Calculated properties

## AlAsO4 [I41md]
r2SCAN+rVV10 results
volume: 8.9 Å³/atom
experimental value: AlAsO4 (P3121): volume 13.68 Å³/atom (diffraction)

## hexagonal Ir$_3$ThSi$_2$ [P6/mmm]
r2SCAN+rVV10 results
volume: 16.5 Å³/atom

## monoclinic Be$_7$Te$_5$Se$_2$ [P2$_1$]
HSE06 hybrid DFT results
volume: 20.7 Å³/atom

## PbHfO3 [Ima2]
r2SCAN meta-GGA results
volume: 14.1 Å³/atom
experimental value: PbHfO3 (Pbam): volume 14.12 Å³/atom (diffraction)

## ThNF [R-3m]
r2SCAN+rVV10 results
volume: 15.6 Å³/atom

## trigonal Cu$_2$HfAs$_2$ [P$\bar{3}$m1]
r2SCAN+rVV10 results
volume: 16.7 Å³/atom

## orthorhombic SnPt$_2$Sb [Pmma]
r2SCAN meta-GGA results
volume: 20.6 Å³/atom

## 4H-Ge [P63/mmc]
r2SCAN+rVV10 results
volume: 22.6 Å³/atom
experimental value: Ge (Fd-3m): volume 22.63 Å³/atom (diffraction)

## hexagonal Zr$_2$HfO$_3$ [P$\bar{6}$2m]
r2SCAN meta-GGA results
volume: 12.8 Å³/atom

## antiperovskite Lu3InN [Pm-3m]
DFT (PBE) results
volume: 20.6 Å³/atom
experimental value: volume 20.39 Å³/atom (diffraction)

## cubic copper tantalum telluride [P$\bar{4}$3m]
r2SCAN meta-GGA results
volume: 26.5 Å³/atom

## rhombohedral PbHgB$_2$O$_6$ [R$\bar{3}$]
r2SCAN+rVV10 results
volume: 11.6 Å³/atom

## tetragonal Sn$_4$Cu$_3$PtTh$_2$ [P$\bar{4}$m2]
DFT (PBE) results
volume: 21.6 Å³/atom

## tetragonal WCu$_2$Te$_4$ [I$\bar{4}$2m]
r2SCAN+rVV10 results
volume: 27.8 Å³/atom

## rhombohedral Zr$_2$CuTlSe$_4$ [R3m]
r2SCAN meta-GGA results
volume: 24.0 Å³/atom

## monoclinic ZrCu$_2$GeS$_4$ [C2/m]
r2SCAN meta-GGA results
volume: 19.4 Å³/atom